Simulation summary

| Formula | Space group | Case | Functional | Volume [Å³/atom] | measured |
|---|---|---|---|---|---|
| Ga5Al3N6As2 | P3m1 | - | MACE-MPA-0 (machine-learned potential) | 14 | - |
| LaHfRh2 | P4/mmm | - | LDA | 19 | - |
| BaVAsO6 | P312, No. 149 | - | MS1 | 14 | - |
| Al2In2PAsSb2 | Fmm2, No. 42 | -1% axial strain in the [100] direction | HSEsol | 27 | - |
| TaBSe | R-3m, No. 166 | - | HSE06+D3(BJ) | 14 | - |
| TiNiGe | Pnma, No. 62 | - | SOGGA | 13 | - |
| SnSi6C | P3m1, No. 156 | 10 GPa | PET-MAD-S 1.6 (machine-learned potential) | 17 | - |
| wurtzite ZnS | P63mc | +2.4% uniaxial strain along [11-20] | LDA | 19 | unstrained ZnS (P63mc): volume = 19.81 Å³/atom (diffraction) |